| formula | space group | system | functional | result | measured |
|---|---|---|---|---|---|
| cubic barium zirconate | - | Ce-for-Zr substitution (Ce_Zr), 1-in-7 replacement | B1WC | computed largest energy gap near the Fermi level 4.235 eV; computed HOMO-LUMO energy gap ΔE_HL 4.235 eV | undoped BaZrO3 (cubic perovskite, Pm-3m): band gap 5.3 eV |
| α-copper gallium oxide | - | Na-for-Ga substitution (Na_Ga), Na doping level: 7.69% | HSE06 hybrid DFT | computed largest energy gap near the Fermi level 1.572 eV; computed HOMO-LUMO energy gap ΔE_HL 0.059 eV; total magnetic moment per cell 2 μB; maximum atom-resolved spin moment 0.303 μB | undoped CuGaO2 (R-3m): band gap 2.55 eV (powder, optical absorption) |
| tetragonal silicon disulfide | - | - | LAK | computed largest energy gap near the Fermi level 3.810 eV; computed HOMO-LUMO energy gap ΔE_HL 3.810 eV | - |
| NaCdSb | P4/nmm | Cu-for-Cd substitution (Cu_Cd), 1-in-8 replacement | r²SCAN+SOC | computed largest energy gap near the Fermi level 0.360 eV; computed HOMO-LUMO energy gap ΔE_HL 0.000 eV | - |
| YAlN2 | P-4m2 | - | HSE06 hybrid DFT | computed largest energy gap near the Fermi level 1.938 eV; computed HOMO-LUMO energy gap ΔE_HL 1.938 eV | - |
| alpha-PbO | P4/nmm | - | HISS | computed largest energy gap near the Fermi level 2.152 eV; computed HOMO-LUMO energy gap ΔE_HL 2.152 eV | band gap 1.9 eV (litharge (α, tetragonal)) |
| silver carbonate (Ag2CO3) | P21/m | - | HSE12s | computed largest energy gap near the Fermi level 2.114 eV; computed HOMO-LUMO energy gap ΔE_HL 2.114 eV | band gap 2.5 eV (monoclinic) |
| Ca2PbI6 | P-31m | neutral native I interstitial (I_i), supercell size: 27 atoms | HSE06+D3(BJ) | computed largest energy gap near the Fermi level 2.100 eV; computed HOMO-LUMO energy gap ΔE_HL 0.000 eV | - |